Simulation summary

Fe2CoNi (P2/m), -1% uniaxial strain along [010] by PET-OMat-S (machine-learned potential) -> mean atomic volume 11.3 A^3/atom
Zn2PCl (P-6m2) by DFT-r2SCAN -> mean atomic volume 20.2 A^3/atom
fcc titanium, -0.8% uniaxial strain along [110] by DFT-PBEsol -> mean atomic volume 16.6 A^3/atom [experiment: unstrained Ti (P63/mmc): volume 17.64 Å³/atom (diffraction)]
ordered In0.5Ga0.5N (P-4m2), +4.5% uniaxial strain along [001] by DFT (LDA) -> mean atomic volume 13.1 A^3/atom
GaAlN2 (P3m1), +1.5% biaxial strain in the (11-20) plane by DFT-r2SCAN -> mean atomic volume 11.2 A^3/atom
tetragonal BaTiO3 (P4mm), at 2 GPa by SCAN -> mean atomic volume 12.8 A^3/atom [experiment: BaTiO3 (P4mm) at ambient pressure: volume 12.86 Å³/atom (diffraction)]
Hg3SeTe2 (P3m1), -3.6% uniaxial strain along [0001] by DFT (LDA) -> mean atomic volume 31.5 A^3/atom
GaAlSb2 (P3m1), -1% biaxial strain in the (11-20) plane by DFT-PBEsol -> mean atomic volume 28.5 A^3/atom
In3GaO6 (R3) by MACE-MPA-0 (machine-learned potential) -> mean atomic volume 12.3 A^3/atom
ordered Ta0.5Nb2.5Mo3Al2 (C2), -1.2% biaxial strain in the (001) plane by DFT-r2SCAN -> mean atomic volume 16.0 A^3/atom
cubic perovskite cesium calcium fluoride (Pm-3m) by DFT-PBE -> mean atomic volume 19.3 A^3/atom
ordered Hf0.5Zr0.5WNb (Imm2) by DFT-PBEsol -> mean atomic volume 18.7 A^3/atom
YCd2 intermetallic (P6/mmm), +3% biaxial strain in the (11-20) plane by PET-MAD-S 1.6 (machine-learned potential) -> mean atomic volume 25.1 A^3/atom [experiment: unstrained YCd2 (P-3m1): volume 24.09 Å³/atom (diffraction)]
aluminum tantalate (AlTaO4) (I4_1md) by WC -> mean atomic volume 10.3 A^3/atom [experiment: AlTaO4 (C2/m): volume 11.73 Å³/atom (diffraction)]
Zr3O (R32) by DFT-PBE -> mean atomic volume 18.0 A^3/atom [experiment: Zr3O (R-3c): volume 17.83 Å³/atom (diffraction)]
Cd3SSe2 (R3) by DFT-r2SCAN -> mean atomic volume 27.7 A^3/atom